PBEsol predicts that Na2TeO3 in Pma2, #28 (uniaxial [100] strain of -0.75%) has an average volume per atom of 15.7 Å³/atom. Measurements on unstrained Na2TeO3 (P21/c) find a volume of 14.67 Å³/atom (diffraction). r2SCAN predicts that AgSnF6 in P-1 has a density of states N(E) averaged over approximately E_F ± 0.2 eV of 0.600 states/eV per atom. r2SCAN+D3(BJ)-ATM gives TaBiBr8 in P2/m, #10 a formation enthalpy of -1.07 eV per atom. GFN1-xTB (tight binding) predicts that 24R-SiC ((0001) plane strained biaxially by -1%) has a hole effective mass m_h* harmonically averaged over directions of 1.059 m₀. Experimentally, SiC (6H, P63mc) has a hole mass of 1 m_e (p-type, Hall measurements). PBE predicts that cubic perovskite CaSnO3 in Pm-3m has an average volume per atom of 13.5 Å³/atom. In the lab, it shows a volume of 10.97 Å³/atom (diffraction). PBEsol+U gives InCuSe2 in P63/mmc, #194 (remark: without LO-TO splitting) a highest Γ-point phonon frequency of 318 cm-1. In experiments on InCuSe2 (I-42d), the highest zone-centre phonon is 212 cm⁻¹ (unpolarised far-infrared reflectivity). vdW-DF2 predicts that AlB3N4 in C2/m, #12 has a formation enthalpy of -1.30 eV per atom. rSCAN predicts that NbTaNa2O6 in P4/mmm, #123 (at p = 12 GPa) has a calculated band gap of 2.09 eV. vdW-DF-cx gives litharge (PbO) ((001) plane strained biaxially by +1.5%) an electron effective mass of 0.31 m₀. PBE+D3(BJ) gives SnZnN2 in P-6m2, #187 an average volume per atom of 14.9 Å³/atom. PBE gives δ-NbN a density of states N(E) averaged over approximately E_F ± 0.2 eV of 0.455 states/eV per atom and a mean Fermi speed of 8.640 10⁵ m/s. PBE predicts that MoWAl in Imm2, #44 (at p = 8 GPa) has an a-axis length of 2.671 angstrom, a unit cell dimension b of 4.228 angstrom, a c-axis length of 8.074 angstrom, a crystal density of 11.17 g/cc, a ⟨d_NN⟩ of 2.650 angstrom and a shortest Mo nearest-neighbour distance of 2.639 angstrom. GFN1-xTB (tight binding) predicts that GaInN2 in P3m1, #156 (P3m1-type order, 50% pairs of dissimilar atoms) has an energy relative to the P3m1 ordering with 25% unlike pairs of -5.224 meV/atom. r2SCAN gives Be3MgO4 in I-42m (-0.5% biaxial strain in the (100) plane) a c-axis length of 7.760 angstrom, a crystal density of 3.036 g/cc, a ⟨d_NN⟩ of 1.690 angstrom, a shortest O nearest-neighbour distance of 1.651 angstrom, a maximum distance from O to its first-shell neighbors of 1.687 angstrom and a (100) out-of-plane strain of 0.491 %. PET-OMAD-S (machine-learned potential) predicts that InAuCs2Br6 in P4/mmm, #123 has a bulk modulus B of 30 GPa. PBE gives NbNiPAs in Pnma, #62 a largest local magnetic moment (spin contribution) of 0.000 μ_B. LDA predicts that a two-dimensional structure of SnPbO2 (uniaxial strain of -0.75% parallel to the shortest primitive vector) has a calculated band gap of 2.64 eV. PBEsol predicts that Ca3AsSb in Pm-3m, #221 (uniaxial [110] strain of +2.4%) has an E(ε) − E(0) of 2.738 meV/atom and a stress along the uniaxial loading direction (positive for tension) of 1.182 GPa. LDA gives SnZnMgO4 in Imma, #74 (remark: doubtful) a hole effective mass m_h* harmonically averaged over directions of 2.208 m₀. MACE-MPA-0 (machine-learned potential) gives KLaNb2O6 in P4/mmm a G_VRH of 65.33 GPa, a Hill-averaged Young's modulus of 174.4 GPa, a C11 of 311.4 GPa, a C12 of 99.56 GPa, a C13 of 106.7 GPa and a C33 of 338.3 GPa. HSE06 predicts that MgSnCdO3 in Pmm2, #25 (at p = 12 GPa) has a calculated minimum direct energy gap of 1.813 eV. MACE-MPA-0 (machine-learned potential) gives hcp Co (uniaxial [0001] strain of +2%) an E(ε) − E(0) of 4.537 meV/atom and a stress along the uniaxial loading direction (positive for tension) of 6.604 GPa. PBE predicts that In2Ni9La in P4/mbm, #127 has a formation enthalpy of -0.21 eV per atom. PBEsol gives In3P2As in Pmm2 (-2% biaxial strain in the (001) plane) an average volume per atom of 25.8 Å³/atom.